DFT results

DFT-r2SCAN predicts that NaAuGe3 (I4mm, no. 107) has an atomic volume of 20.8 Å^3/atom.
strained cells' stresses (r2SCAN+rVV10) gives Ga2SiTe (I-42d, no. 122) a longitudinal elastic stiffness given to AMSET of 107 GPa.
DFT-r2SCAN gives the (101) surface of Ca2Cu7Al3 (P2/m, no. 10) a surface energy of 1.24 J m-2.
G0W0 from r2SCAN gives Ga2SiS (I-42d, no. 122) (start: r²SCAN, carriers: holes) a minimum directional hole effective mass (G₀W₀) of 0.80 m_0, a hole mass m_h at the G_0W_0 level (max. over directions) of 0.84 m_0, an assured DOS mass m_d* for holes from G₀W₀ of 1.78 m_0, a p-type Fermi surface complexity factor N_v*K* from G0W0 of 4.1 and an assured p-type complexity factor calculated with G0W0 of 2.8.
DFT-r2SCAN predicts that kyawthuite (BiSbO4) has a lattice contribution to the thermal conductivity along a at 300 K (Boltzmann transport, r2SCAN functional) of 8.41 W/mK, a r2SCAN lattice thermal conductivity κ_L in the b direction at 300 K from the phonon Boltzmann equation of 6.70 W/mK, a lattice thermal conductivity κ_L in the c direction at 300 K from the phonon BTE with the r2SCAN functional of 9.43 W/mK, a phonon mean-free-path at a normalised accumulated thermal conductivity of 0.5 at 300 K (Peierls–Boltzmann equation, r²SCAN) of 31.6 nm, a Tr(κ_L)/3 of the isotopically pure material at 300 K (BTE, r2SCAN functional) of 7.81 W/mK and a Γ_4ph/Γ_total of heat-carrying phonons at 300 K (r2SCAN, BTE) of 9.8 %.
DFT-r2SCAN predicts that ordered Mg0.5Zn0.5S (I-42d, no. 122) has a r2SCAN Boltzmann-transport lattice thermal conductivity κ_l along the best-conducting direction at 300 K of 15.46 W/mK.
DFT-r2SCAN gives the (10-10) surface of Sc6ZnTe2 (P-62m, no. 189) a surface energy of 0.93 J m-2.
the bands' velocities (r2SCAN, with PBEsol's spin-orbit correction) predicts that BaInSn (P3m1, no. 156) (spin-orbit: if heavy) has a plasma frequency ω_p (r²SCAN, with any spin-orbit correction) of 3.15 eV.
DFT-PBEsol gives Nb5Ge4 (Pnma, no. 62) a bulk modulus B_0 of 183 GPa.
AMSET without the carriers' screening of phonons (r2SCAN's bands fitted to HSE06's, with spin-orbit coupling) predicts that InTeS (P2_1/c, no. 14) has a μ_n at 900 K from AMSET of 19 cm²/(V s), an n-type PF_max at 900 K calculated with AMSET of 10.2 μW/(cm K²), a S (AMSET, n_e = 10¹⁹ cm⁻³, T = 900 K) of -207 μV/K, a ZT at optimal n-type doping (T = 900 K, assumed κ_L) of 0.55, a μ_e (AMSET, 900 K, second-best axis) of 22 cm²/(V s) and an inverse electron lifetime due to polar phonons in the impurity-free crystal at 900 K of 267.0 per ps.
rev-vdW-DF2 predicts that Y3CSb (Cmcm, no. 63) has an atomic volume of 23.2 Å^3/atom.
r2SCAN's bands fitted to HSE06's (with spin-orbit coupling) predicts that BiSbTe3 (R3m, no. 160) has a SOC-included HSE06 gap of the input bands of 0.07 eV.
DFT-r2SCAN predicts that the (110) surface of Ca3Pb2Ga2SiO12 (I4_1/acd, no. 142) (remark: perhaps lowered by a distortion) has a surface energy of 1.79 J m-2.
Measurements on Na2Nb4O11 (C2/c) find a band gap of 3.6 eV (powder) and a density of 4.75 g/cm³ (directly measured density). r2SCANh gives Na2Nb4O11 (R3c, no. 161) a theoretical smallest direct band-gap energy E_g,dir of 4.36 eV, a theoretical band gap with SOC of 4.12 eV, a volumetric mass density of 4.84 g/cm³ and a decomposition energy (negative if stable) of 6 meV per atom.
DFT-r2SCAN gives LaThN2 (R-3m, no. 166) an energy width ΔE of the transparent range above the lowest plasmon resonance of 0.51 eV, a spectral bandwidth of optical hyperbolicity of 0.00 eV, a chroma C* of 30, a lightness L* of 34, a colour coordinate a* of 19 and a b* value of -24.
DFT-r2SCAN predicts that ScTaN2 (P6_3/mmc, no. 194) has a fraction of the positive contribution to thermal expansion canceled by modes with negative Grüneisen parameters at 300 K (r2SCAN) of 0.00 % and a r2SCAN full-QHA average linear CTE at 300 K of 5.5 ppm/°C.
Boltzmann equation in r2SCAN gives Ba2IrO5 (Pnma, no. 62) (temperature: 600) a mean phonon Γ/ω at 600 K (r2SCAN BTE) of 7.05 % and a coherence fraction κ_C/(κ_P + κ_C) at 600 K from r2SCAN BTE calculations of 41.71 %.
When TaPt2 (Cmcm) is measured, the volume is 15.90 Å³/atom (diffraction). DFT-r2SCAN predicts that TaPt2 (Cmcm) has an atomic volume of 16.1 Å^3/atom.
r2SCAN+rVV10 predicts that the (031) surface of Cu2SnTe3 (Imm2) has a surface energy of 0.44 J m-2.
DFT-r2SCAN predicts that Hf2In5 (P4/mbm, no. 127) has a G of 51 GPa and a Young's modulus of elasticity of 128 GPa.
DFT-r2SCAN predicts that the (011) surface of Pd2InAs (P2_1/c, no. 14) has an E_vac − E_F of 4.55 eV.
DFT-r2SCAN predicts that Th2Ru2Pb (Cmmm) has a ratio of the second-largest to the largest principal plasma energy of 0.93, a flat-surface solar absorptance of 42 %, a luminous transmittance in daylight (10 nm film) of 19 %, a LSPR quality factor −ε′/ε″ (λ = 633 nm) of 0.00, a reflectance at 633 nm of 58 % and a polarised reflectance contrast ΔR at 633 nm of 13 points.
DFT-r2SCAN predicts that the (0001) surface of KZnSb (P6_3/mmc, no. 194) (remark: may be polar) has a surface energy of 0.68 J m-2.
r2SCAN+U+rVV10 gives Li3Mn2Cl8 (P2/c, no. 13) (remark: the magnetic order is undecided) a magnetic moment of 0.00 Bohr magnetons per atom.